Computed values

PET-OMAD-S (machine-learned potential) run on Sc₃Ga₂Al₃P₈ (space group Cmm2) finished: G_Hill = 12.18 GPa, isotropic Young's modulus in the Voigt–Reuss–Hill (VRH) scheme = 34.66 GPa, Poisson's ratio ν_H in the Hill approximation = 0.423, longitudinal acoustic velocity (polycrystalline average) = 5.685 km s⁻¹, speed of sound (shear waves, polycrystal) = 2.079 km s⁻¹, Debye temperature from elastic constants = 250.0 K
rVV10 run on C₈H₈OSe₂ (space group P1̄), at a pressure of 2 GPa (remark: doubtful: the cell isn't fully relaxed) finished: calculated E_gap = 1.55 eV
r2SCAN run on InNiF6 (space group R-3), spins ferromagnetic finished: magnetization M = 0.12 Bohr magnetons per atom
r2SCAN run on ordered Hf₀.₂Ti₀.₈N (space group I4/mmm), under uniaxial strain of +1.5% in the [110] direction finished: unit cell dimension a = 3.065 Å, cell parameter along the c axis = 21.49 Å, mass per unit volume = 7.241 g/cm³, ⟨d_NN⟩ = 2.094 Å, shortest Ti–neighbor distance in the first coordination shell = 2.057 Å, maximum distance from Ti to its first-shell neighbors = 2.271 Å
r2SCAN run on SrMoPO₂ (space group P4/mmm), at a pressure of 8 GPa finished: ΔV/V_0 = -4.811 %
r2SCAN run on Ga2TeS (space group P-6m2), P3m1 order with 0% unlike pairs (remark: doubtful: it includes the strain energy of another functional's geometry) finished: E_f = -0.55 eV atom⁻¹
r2SCAN run on Rb₂SCl₄Br₂ (space group I4/mmm) finished: bulk modulus B = 15 GPa
LDA run on CoNiAl (space group P3m1) finished: near-Fermi-level density of states (DOS, window half-width ≈ 0.2 eV) = 1.032 states/eV per atom, spin polarization near the Fermi level = -48.28 %, maximum local spin moment = 1.666 μ_B
PBEsol+D3(BJ) run on CuCNS (space group P6₃mc) finished: calculated lowest direct bandgap = 2.524 eV [expt.: CuCNS (rhombohedral beta-CuCNS, R3m): smallest direct gap = 3.84 eV (film, UV-vis absorption)]
vdW-DF-cx run on Ti2Zr2CN3 (space group R-3m) finished: near-Fermi-level density of states (DOS, window half-width ≈ 0.2 eV) = 0.341 states/eV per atom
HSE06 run on B₅PAs₂Sb₂ (space group I4̄m2) (remark: doubtful: it includes the strain energy of another functional's geometry) finished: E_f = 0.07 eV atom⁻¹
r2SCAN run on Pt₅Cu₂Al₇ (space group Cmmm), biaxially strained by -1.6% in the (001) plane finished: cell volume per atom = 13.8 Å3/atom
LDA run on BaMo₂O₄ (space group Imma) finished: magnetization M = 0.00 Bohr magnetons per atom
PET-OMat-S (machine-learned potential) run on Ti₇Fe₄Co₂ (space group C2/m), at a pressure of 6 GPa finished: cell volume per atom = 13.1 Å3/atom
vdW-DF3-opt1 run on Ca₂Li₂STeF₂ (space group P4mm) finished: cell volume per atom = 17.3 Å3/atom
RS-DDH run on scandium aluminate (space group P2₁/m) finished: calculated E_gap = 8.01 eV
evGW0@r2SCAN run on Ag₂InF₅ (space group Cmcm) finished: calculated lowest direct bandgap = 4.410 eV
LDA run on CaYZn₂Ga₂ (space group P3̄m1) (remark: doubtful: it includes the strain energy of another functional's geometry) finished: E_f = -0.53 eV atom⁻¹
PET-OMat-S (machine-learned potential) run on UIr3B2 (space group P6/mmm), +0.5% uniaxial strain along [0001] finished: minimum optical phonon frequency ω_min at the Γ point (imaginary modes negative) = 61.16 cm-1
HSE03 run on Fe8Au (space group Immm), spins ferromagnetic finished: calculated E_gap = 0.00 eV
rVV10 run on C4H5NO3 (space group P212121) finished: cell volume per atom = 9.1 Å3/atom [expt.: volume = 9.41 Å³/atom (133 K, diffraction)]
r2SCAN run on La₂PdAs₂ (space group P6₃/mmc), biaxially strained by +2% in the (0001) plane finished: cell volume per atom = 26.0 Å3/atom
r2SCAN+rVV10 run on CoCu₃ (space group Pm3̄m) finished: near-Fermi-level density of states (DOS, window half-width ≈ 0.2 eV) = 0.423 states/eV per atom, ⟨v_F⟩ = 5.159 10⁵ m/s, spin polarization near the Fermi level = -40.85 %, maximum local spin moment = 1.786 μ_B
revPBE0 run on LaScOSe2 (space group P4/nmm) finished: calculated E_gap = 1.57 eV